{"compound": "LaLuY2O6", "space_group": "Pm", "method": "PBEsol", "formation energy from the elements [eV/atom]": -3.58}
{"compound": "Li₄YVO₆", "space_group": "C2", "method": "LAK", "remark": "doubtful: it includes the strain energy of another functional's geometry", "formation energy from the elements [eV/atom]": -2.68}
{"compound": "Cd₄SeSTe₂", "space_group": "Pm", "method": "PET-OMat-S (machine-learned potential)", "formation energy from the elements [eV/atom]": -0.52}
{"compound": "LiScAs2O7", "space_group": "C2", "method": "LDA", "formation energy from the elements [eV/atom]": -2.13}
{"compound": "Y₂TiO₅", "space_group": "Cmcm", "method": "MACE-MPA-0 (machine-learned potential)", "formation energy from the elements [eV/atom]": -3.50}
{"compound": "TaWN₂", "space_group": "P-6", "method": "PBEsol", "formation energy from the elements [eV/atom]": -0.72}
{"compound": "La2YLuO6", "space_group": "P3m1", "method": "WC", "remark": "doubtful: it includes the strain energy of another functional's geometry", "formation energy from the elements [eV/atom]": -3.50}
{"compound": "Te₂PbO₆", "space_group": "P2₁/c", "method": "rSCAN", "remark": "doubtful: it includes the strain energy of another functional's geometry", "formation energy from the elements [eV/atom]": -1.06}
{"compound": "Y₂ScInN₄", "space_group": "I4/mmm", "method": "SevenNet-l3i5 (machine-learned potential)", "formation energy from the elements [eV/atom]": -1.23}
{"compound": "GeS₂O₆", "space_group": "P2₁/c", "method": "MACE-MPA-0 (machine-learned potential)", "formation energy from the elements [eV/atom]": -1.39}
{"compound": "Pt₂Al", "space_group": "P6₃/mmc", "experimental value": "Pt2Al (Pmma): formation enthalpy -264 kJ/mol (quoted from the de Boer 1988 and Pretorius 1991 compilations)", "method": "r²SCAN+rVV10", "remark": "doubtful: it includes the strain energy of another functional's geometry", "formation energy from the elements [eV/atom]": -0.82}
{"compound": "InSb₃Se₂Te₄", "space_group": "Pm", "method": "PBEsol+D3(BJ)", "remark": "doubtful: it includes the strain energy of another functional's geometry", "formation energy from the elements [eV/atom]": -0.18}